Computed values

We ran CHGNet 0.3.0 (machine-learned potential) on tetragonal AgScBi2O7 in I-4m2, no. 119 (pressurized to 2.5 GPa) and found that its volume is 15.2 Å³ per atom.
When trigonal CaGaAl2As in P3m1, no. 156 (-3% [0001] uniaxial strain) is calculated with PET-OMAD-S (machine-learned potential), the volume is 21.0 Å³ per atom.
We ran CHGNet 0.3.0+D3(BJ) (machine-learned potential) on monoclinic Nb2O5 (niobium(V) oxide) in P21/m, no. 11 and found that its volume is 12.5 Å³ per atom. As measured, Nb2O5 (C2/c) has a volume of 11.91 Å³/atom (diffraction).
When orthorhombic ordered In0.5Al0.5Bi in Pmmm, no. 47 is calculated with PBE, the volume is 28.6 Å³ per atom.
We ran PET-MAD-S 1.6 (machine-learned potential) on IrCuAl3 in P3m1 (-3.6% biaxial strain in the (10-10) plane) and found that its volume is 14.5 Å³ per atom.
When monoclinic ordered In0.6Ga0.4As in Cm, no. 8 is calculated with MACE-MPA-0+D3(BJ) (machine-learned potential), the volume is 26.4 Å³ per atom.
We ran PBEsol on trigonal Nb7CrN8 in P-3m1, no. 164 and found that its volume is 10.3 Å³ per atom.
When orthorhombic Ta2MoCN2 in Amm2, no. 38 is calculated with PET-OMat-S (machine-learned potential), the volume is 11.4 Å³ per atom.
We ran PET-OMat-S (machine-learned potential) on monoclinic In5GaSb6 in C2/m, no. 12 and found that its volume is 28.2 Å³ per atom.
When Co4GeSi3 in R3 (-0.5% biaxial strain in the (0001) plane) is calculated with r2SCAN, the volume is 10.8 Å³ per atom.
When high quartz (silica) is calculated with PBE, the volume is 14.2 Å³ per atom. Experimentally, it has a volume of 13.23 Å³/atom (diffraction).
When rutile tin dioxide in P42/mnm, no. 136 is calculated with r2SCAN, the volume is 12.1 Å³ per atom. Experiment gives it a volume of 11.92 Å³/atom (diffraction).
We ran r2SCAN on orthorhombic Ti3MoCN in Imm2, no. 44 (+3% [010] uniaxial strain) and found that its volume is 13.1 Å³ per atom.
When tetragonal NaScTe2 in I4/mcm, no. 140 (pressurized to 1 GPa) is calculated with r2SCAN, the volume is 30.5 Å³ per atom.
When CsCl-type ruthenium monosilicide in Pm-3m, no. 221 is calculated with PBEsol, the volume is 12.3 Å³ per atom.
When tetragonal NiCuAl2 in P4/mmm, no. 123 ((001) plane strained biaxially by +3%) is calculated with PBEsol, the volume is 12.6 Å³ per atom.
We ran PBEsol on tetragonal MgPbF6 in P4/mmm, no. 123 (pressurized to 6 GPa) and found that its volume is 16.5 Å³ per atom. As measured, MgPbF6 (R-3) at ambient pressure has a volume of 13.88 Å³/atom (diffraction).
When trigonal CaGaGeH in P3m1, no. 156 ((0001) plane strained biaxially by -1%) is calculated with r2SCAN, the volume is 17.3 Å³ per atom. In experiments on unstrained CaGaGeH (P3m1), the volume is 17.90 Å³/atom (diffraction).
We ran PBEsol on α-CsCl in Pm-3m and found that its volume is 33.7 Å³ per atom. Measurements on it find a volume of 35.04 Å³/atom (diffraction).
When tetragonal zinc phosphide (-1% [110] uniaxial strain) is calculated with PBE, the volume is 18.8 Å³ per atom. Measurements on unstrained Zn3P2 (P42/nmc) find a volume of 18.59 Å³/atom (diffraction).
We ran PBE on HfSn3O8 in Pm (+1.6% uniaxial strain along [100]) and found that its volume is 19.0 Å³ per atom.
We ran PBEsol on orthorhombic BaSrHf2O6 in Imm2, no. 44 and found that its volume is 13.9 Å³ per atom.
We ran PBE+D3(BJ) on hexagonal PVSe4 in P-6m2, no. 187 and found that its volume is 19.9 Å³ per atom.
When cubic SiS2 (silicon disulfide) in Pa-3, no. 205 is calculated with LDA, the volume is 15.1 Å³ per atom. As measured, SiS2 (I-42d) has a volume of 21.34 Å³/atom (diffraction).
When monoclinic La3Sc2N5 in C2/m, no. 12 (pressurized to 1.5 GPa) is calculated with PBEsol, the volume is 15.1 Å³ per atom.
When GaBNSb in R3m (at 12 GPa) is calculated with PBEsol, the volume is 13.7 Å³ per atom.
When orthorhombic Nb2CN in Imm2, no. 44 ((010) plane strained biaxially by +1.5%) is calculated with r2SCAN, the volume is 11.7 Å³ per atom.
We ran SevenNet-l3i5 (machine-learned potential) on A15 Mo3Ga and found that its volume is 15.4 Å³ per atom. In the lab, it shows a volume of 15.11 Å³/atom (300 K, diffraction).
When tetragonal HfNi2Si2 in I4/mmm, no. 139 ((001) plane strained biaxially by +0.8%) is calculated with PBE, the volume is 13.7 Å³ per atom.
We ran PBE on monoclinic MgMnGe2N4 in Cm, no. 8 (remark: not the ground state) and found that its volume is 13.6 Å³ per atom.
When orthorhombic NiCrO4 (nickel chromate) in Cmcm, no. 63 (-0.5% [100] uniaxial strain) is calculated with PBEsol, the volume is 11.1 Å³ per atom. In the lab, unstrained NiCrO4 (Cmcm) shows a volume of 11.57 Å³/atom (diffraction).
When monoclinic Al8C3Si3 in Cm, no. 8 ((001) plane strained biaxially by -2%) is calculated with PET-OMat-S (machine-learned potential), the volume is 15.5 Å³ per atom.